Calculated properties

compound	space group	method	calculated electronic band gap [eV]	lab value
FePdOCl₃	P2₁/m, #11	hybrid DFT (HSE06)	2.20	-
Be3SbN3	P-3	r2SCAN+rVV10	1.66	-
AgBiS2	Fd-3m	DD-r2SCANH with spin-orbit coupling	0.86	AgBiS2 (phase not stated): band gap = 0.9 eV (reflectivity)
KAgC₂O₅	P1, #1	DD-r2SCANH with spin-orbit coupling	6.79	-
Ca₂PbI₆	P3̄1m, #162	hybrid DFT (HSE06)	4.04	-
Ruddlesden–Popper KLaTiO₄	-	DFT (r2SCAN)	2.29	band gap = 4.09 eV (powder)
Sr₂LuAlO₅	Ima2, #46	hybrid DFT (HSE06)	4.14	-
half-Heusler MgNiBi	F-43m	DFT-PBE	0.00	-
CoV₂S₄	Fd3̄m, #227	DFT (r2SCAN)	0.00	-
CsMgH₃	R3̄m, #166	GW (G0W0@HSE06)	5.34	-
BeIn₂Te₄	I4̄, #82	optB88-vdW	0.89	-
Ra₄FeO₅	Cmcm, #63	r2SCAN+U	1.56	-
NiPd2O4	C2/m	PBE+U	0.00	-
rubidium iodide (RbI)	F4̄3m, #216	hybrid DFT (HSE06)	4.75	RbI (rock salt, Fm-3m): band gap = 6.3 eV (mostly low-temperature values)
cubic rubidium hexaiodostannate(IV)	-	hybrid DFT (HSE06)	0.69	-
CaMgMnN₂	P3̄m1, #164	hybrid DFT (HSE06)	1.59	-